Computed values

[r²SCAN] monoclinic Ca2Ti3Ge4 (space group P21/c): shear modulus = 61 GPa, Young's modulus = 149 GPa
[an estimate of Ce³⁺'s light (PBEsol ΔSCF and a learned potential's force constants, scaled to measurement)] Cs2BaSrBr6 (space group P21/c): estimated energy of Ce³⁺'s 5d-4f emission = 3.56 eV
[r²SCAN] monoclinic PbMg7PdSn15O40 (010) (space group Pm): surface energy = 0.96 J/m²
[r²SCAN+rVV10] monoclinic BaGaThN3 (space group C2/c): density = 8.15 g/cm³, energy above competing phases = -9 meV/atom, cohesive energy = 5.58 eV/atom